Calculated properties

Ti2WAl3 in R-3m by DFT-PBEsol → elastic constant C33 294.6 GPa, elastic constant C44 109.7 GPa, Drude plasma energy (mean over directions) 3.375 eV, Drude plasma energy (in the basal plane) 2.759 eV, Drude plasma energy (along c) 4.354 eV, resistivity times mean free path, ρλ (mean over directions) 13.48 10⁻¹⁶ Ω m²
CuAlS2 (copper aluminum disulfide) in P6_3/mmc by r²SCAN+D3(BJ)-ATM → static permittivity 9.2 [experimental value: CuAlS2 (I-42d): static permittivity = 7.78 (average over crystal directions)]
chalcostibite copper antimony disulfide, ε_biax = -0.5% in the (001) plane by DFT-r2SCAN → energy relative to the unstrained cell 0.350 meV/atom, mean in-plane stress, positive in tension -0.538 GPa
Ta2NbRu6Pt3 in C2/m by WC → density of states within about 0.4 eV of the Fermi level 0.744 states/eV per atom
KBaAs in P6_3/mmc by DFT-r2SCAN → energy of formation -1.00 eV per atom
Ag6In in C2/m by MACE-MPA-0 (machine-learned potential) (remark: without LO-TO splitting) → top optical phonon 130 cm⁻¹
MgSb2F8 in C2/m by vdW-DF2 → energy of formation -2.91 eV per atom
Au4CaSb2 in R-3m by DFT-PBEsol → density of states within about 0.2 eV of the Fermi level 0.212 states/eV per atom, elastic constant C11 109.8 GPa, elastic constant C12 99.83 GPa, elastic constant C13 34.16 GPa, elastic constant C33 68.76 GPa, elastic constant C44 -1.00 GPa
NbMoPd in P4/nmm, ε_biax = +2% in the (001) plane by PBEsol+SOC → theoretical band gap 0.00 eV
cubic antiperovskite Sr3GeO in Pm-3m by MACE-MPA-0 (machine-learned potential) → highest zone-centre vibration of the computed cell 315.7 cm⁻¹
Ga3Al2N5 in Imm2 by DFT-r2SCAN → mean electronic relative permittivity 4.924, long-wavelength refractive index (mean over directions) 2.219
Ga4AlAs5 in I-4 by DFT (LDA) → mean electron mass 0.05 electron masses